First-principles data

RbPd2Sb2(001) (C2/m, monoclinic) | r2SCAN+rVV10 | vacuum work function 1.52 eV
VFe7Co4 (Immm, orthorhombic) | r2SCAN meta-GGA | magnetic moment per atom 2.06 Bohr magnetons per atom
TiNb2C2 (R-3m) | r2SCAN meta-GGA | enthalpy of formation -0.77 eV atom⁻¹
MgV2O6 (magnesium metavanadate) (P-31m, trigonal) | DD-RSH-CAM | calculated band gap 3.48 eV
La4Ni17Ru3 (P-62m), (10-10) surface | r2SCAN meta-GGA | surface energy γ 1.79 J/m2
LaAgO2(01-12) (R-3m, rhombohedral) | r2SCAN meta-GGA (remark: on (01−12), O next to La, H to O) | r2SCAN energy of H2O fragments coadsorbed on neighboring sites -0.70 eV
Ag3CdGa2Te6 (Pm, monoclinic) | r2SCAN meta-GGA | atomic volume 31.6 Å³/atom
Ca4Be3(SeO4)F12 (P-4m2, tetragonal) | r2SCAN+rVV10 | G 31 GPa | elastic modulus (E) 84 GPa
Cu9O8(O2) (P-1) | r2SCAN+U+rVV10 | magnetic moment per atom 0.00 Bohr magnetons per atom
Ba3Pb6Te2Se7 (P-31m, trigonal) | DD-r2SCANH with spin-orbit coupling | calculated band gap 1.19 eV
SrO2 (I4/mmm) | r2SCAN0 (remark: without LO-TO splitting) | highest optical phonon frequency at Γ 1001 cm⁻¹; vs lab value: highest zone-centre phonon 865 cm⁻¹ (powder, Raman)
Li3SiTe3 (P-31m, trigonal) | r2SCAN+rVV10 | atomic volume 27.6 Å³/atom
CsCl-type LiPd (Pm-3m, cubic) | r2SCAN meta-GGA | bulk modulus K 82 GPa
beta-sodium metagallate, H at an interstitial site | the study of a defect in HSE06 (on r2SCAN+rVV10's structures) | acceptor transition level of the defect above the valence band maximum (HSE06) 4.25 eV | deepest defect transition level measured from the nearer of the VBM and CBM (HSE06) 0.44 eV | Hi donor depth below the CBM, calculated with the HSE06 hybrid functional 0.44 eV
Co2Al2Ge (P3m1, trigonal) | r2SCAN meta-GGA | calculated density 6.20 g/cm^3 | crystal binding energy relative to isolated atoms 4.42 eV atom⁻¹ | density of states at the Fermi level 0.636 per eV per atom
Na2SiP2 (Ibam, orthorhombic) | HSE06 hybrid DFT | magnetic moment per atom 0.00 Bohr magnetons per atom
K4Ti7O14 (P21) | r2SCAN meta-GGA (remark: the magnetic order is undecided) | maximum on-site magnetic moment 0.50 μB | magnetic polarization J 0.00 T | energy gain of the FM state over the most stable alternative spin configuration 0.0 meV per magnetic atom
InGa2O3N (Cc, monoclinic) | HSE06 hybrid DFT | calculated band gap 2.46 eV
C11b moly disilicide | r2SCAN meta-GGA | atomic volume 13.4 Å³/atom; vs lab value: volume 13.42 Å³/atom (diffraction)
CsTi9Sb6Te6 (P-31m, trigonal) | r2SCAN+rVV10 | bulk modulus K 29 GPa
BaO6 (barium ozonide) (C2/m, monoclinic) | r2SCAN+rVV10 | enthalpy of formation -0.84 eV atom⁻¹
ThBe13 (Fm-3c) | r2SCAN meta-GGA | elongation of the equilibrium morphology 1 | Wulff shape flatness 1 | ⟨γ⟩_Wulff 2.31 J/m2 | formation energy E_f of 5 nm NPs 0.006 eV atom⁻¹ | Wadell sphericity of the Wulff polyhedron 0.98 | {100} Wulff area fraction 10 %
MgWO4 (C2/m) | r2SCAN meta-GGA | bulk modulus K 94 GPa; vs lab value: MgWO4 (P2/c): bulk modulus 144 GPa (single crystal, high-pressure single-crystal diffraction of Macavei and Schulz)
TiTc2Si (Fm-3m), (221) surface | r2SCAN meta-GGA | surface energy γ 2.52 J/m2